Computed values

Compound & Space group & System & Method & Remark & Result & lab value \\
\hline
ordered Mg0.5Cd0.5Te & P3m1 & - & HSE06@PBE & - & calculated direct gap E_g,dir 2.100 eV & - \\
BeTiCTe & R3m & neutral Te-site vacancy, 28-atom supercell, referenced to the pure elements & RPBE & doubtful: it includes the strain energy of another functional's geometry & defect formation enthalpy ΔH_f -0.40 eV & - \\
hcp elemental lithium & P6_3/mmc & - & LDA & - & density of states within about 0.2 eV of the Fermi energy 0.496 states/eV per atom; mean Fermi speed 7.735 10⁵ m/s & - \\
Sn2CGe & R3m & (11-20) surface, 4.0 Å film & RPBE & doubtful: it includes the strain energy of another functional's geometry & E_surf 0.33 J/m^2 & - \\
Bi4SeS3I4 & Pm & - & LDA & - & K_0 27 GPa & - \\
IrNiGeSi & Pmm2 & (110) facet, d_slab = 4.5 Å & PBEsol & - & E_vac − E_F 5.01 eV & - \\
diantimony triselenide & - & I at the Se position (site 1 of 3) in a sheet, 8.33% I doping & WC & doubtful & ionisation energy 4.40 eV & - \\
gold & - & - & LDA & - & lattice parameter a 4.046 Å; ρ_calc 19.75 g/cm3; average nearest-neighbor distance 2.861 Å; shortest nearest-neighbor distance 2.861 Å & a = 4.08 Å (fcc), density = 19.3 g/cm³ (native gold) \\
Co2FeAl & Fm-3m & - & PBE & - & total magnetic moment per atom 1.23 μB per atom & saturation moment per atom = 1.32 μB (low temperature compared to Tc, SQUID magnetometry) \\
ordered Ge0.25Si0.75O2 & C2/m & N at the O position (site 2 of 3), 12.5% N doping & HSE06@PBE & - & calculated energy of the lowest unoccupied state relative to the highest occupied state 2.626 eV; total spin moment m_s of the cell 1 μB; largest local magnetic moment (spin contribution) 0.299 μB & - \\
C54 titanium disilicide & - & (010) facet, d_slab = 10.2 Å & PBE & - & E_vac − E_F 4.61 eV & TiSi2 (Fddd): work function = 3.95 eV \\
CoPtNi & I4mm & (110) facet, d_slab = 7.4 Å & r²SCAN & - & calculated energy gap 0.00 eV & - \\
KF & Fm-3m & (001) surface, 15.9 Å film & HSE06@PBE & - & electron affinity (EA) 0.64 eV & - \\
gallium monosulfide & - & As at the S position in a sheet, 1/18 substitution & PBEsol & - & lattice parameter a 3.616 Å; distance between the outermost atomic planes 4.677 Å; average nearest-neighbor distance at the 3-coordinate dopant site 2.395 Å; relative variation of the area per atom 1.607 % & - \\
Ti2NbN3 & I4/mmm & (110) facet, d_slab = 6.4 Å & PBEsol & - & average nearest-neighbor distance 2.045 Å; geometric slab thickness excluding atomic radii 4.600 Å; shortest nearest-neighbor distance 1.976 Å & - \\
Ruddlesden–Popper Sr3Ti2O7 & I4/mmm & La substituting for Sr (12-fold site), 1 in 6 & PBEsol & doubtful: the moment doesn't fit the electron count, so bands are partly filled on this k-mesh & total spin moment m_s of the cell 0.691 μB; largest local magnetic moment (spin contribution) 0.147 μB & - \\
MgHgF4 & Cmmm & neutral F vacancy (2-fold site), under -0.8% of biaxial strain in the (100) plane ({110} on the underlying tetragonal axes), 24-atom cell, from the pure elements & PBE & - & defect formation enthalpy ΔH_f 3.45 eV & - \\
Ge2BiSb3Te8 & Cm & 2D sheet, 2 monolayers & r2SCAN+rVV10 & doubtful: the gap is so narrow that the bands may be crossed or inverted & calculated direct gap E_g,dir 0.049 eV & - \\
MnNiZn2Te4 & Pmm2 & P at the Te position (next to 2 Mn and 2 Zn), 12.5% P-doped, +2% (001) epitaxial strain ({001} in tetragonal indexing) & PBE & doubtful: the moment doesn't fit the electron count, so bands are partly filled on this k-mesh & total spin moment m_s of the cell 6.516 μB; largest local magnetic moment (spin contribution) 3.922 μB & - \\
Cs2ScInF6 & Fm-3m & (110) facet, d_slab = 6.7 Å & PET-MAD-S 1.6 (machine-learned potential) & - & E_surf 0.13 J/m^2 & - \\
2H-MoS2 & P63/mmc & As substituting for S, under +2% of biaxial strain in the (0001) plane, 25% As & PBE+D3(BJ) & doubtful & total spin moment m_s of the cell 0.357 μB; largest local magnetic moment (spin contribution) 0.167 μB & - \\
Sb2Se2Te & R3m & 2D sheet, 1L & PBE+D3(BJ) & doubtful & ionisation energy 5.43 eV & - \\
CrGeTe2 & P-3m1 & (10-10) facet, d_slab = 7.2 Å & PBE & - & average nearest-neighbor distance 2.800 Å; geometric slab thickness excluding atomic radii 6.082 Å; shortest nearest-neighbor distance 2.761 Å & - \\
ScZnAlO4 & R3m & Sn at the Al position, 1/4 substitution & SevenNet-0 (machine-learned potential) & - & ΔE_sub 5.18 eV & - \\
wurtzite CdS & P63mc & (11-20) surface, 6.3 Å film & HSE06@PBE & - & electron affinity (EA) 3.90 eV & CdS (P63mc): electron affinity = 4.5 eV \\
ordered Sn0.5Si0.5O2 & Pmn2_1 & (100) facet, d_slab = 9.0 Å & rev-vdW-DF2 & doubtful: it includes the strain energy of another functional's geometry & E_surf 1.49 J/m^2 & - \\
Cs2ZrPAs & Immm & - & LDA & - & density of states within about 0.2 eV of the Fermi energy 1.124 states/eV per atom & - \\
Ti4CN & I-4m2 & (100) facet, d_slab = 6.2 Å & PET-MAD-S 1.6 (machine-learned potential) & - & E_surf 2.22 J/m^2 & - \\
AuCu3-type ScIn3 & Pm-3m & (111) facet, d_slab = 10.3 Å & WC & - & E_vac − E_F 3.94 eV & - \\
indium monochloride & P2_1/m & - & PBE & - & average high-frequency dielectric constant 5.637; isotropically averaged refractive index n(λ → ∞) 2.374 & - \\
cubic Laves phase CaRh2 & - & neutral Rh-site vacancy, Ca-rich environment, 24 atoms per supercell & r²SCAN & - & defect formation enthalpy ΔH_f 0.79 eV & - \\
Pb4SSe3 & P4/mmm & (110) surface, 15.1 Å film & HSE06 & - & calculated energy gap 1.16 eV & - \\